DFT results

cadmium tin diarsenide (CdSnAs<sub>2</sub>) (I-42d, no. 122), constrained to the CdGeAs<sub>2</sub> lattice; GGA-PBEsol; mean nearest-neighbour distance: 2.535 Å; average Sn-site bond length (4 nearest neighbors): 2.536 Å
cubic cadmium monosulfide (F-43m, no. 216); LAK; atomic volume: 27 Å3/atom [measured: volume = 24.81 Å³/atom (diffraction)]
tetragonal zirconium(IV) oxide, under 5 GPa; PET-MAD-S 1.6 (machine-learned potential); mean phonon thermal conductivity κ<sub>ph</sub> at a temperature of 300 K: 6.591 W m-1 K-1; lattice thermal conductivity perpendicular to the c axis at room temperature: 7.181 W m-1 K-1; phonon thermal conductivity along the c-axis at room temperature: 5.413 W m-1 K-1; isotropic average of the lattice thermal conductivity tensor at room temperature in the absence of isotopic disorder: 6.622 W m-1 K-1 [measured: ZrO2 (P42/nmc) at ambient pressure: thermal conductivity = 2.3 W/(m K) (TZP ceramic); ZrO2 (tetragonal, P42/nmc) at ambient pressure: thermal conductivity = 2.5 W/(m K) (ceramic, 293 K, Y2O3-stabilised (Y-TZP))]
Ge<sub>5</sub>C<sub>3</sub> (P-43m, no. 215); GGA-PBEsol; atomic volume: 14 Å3/atom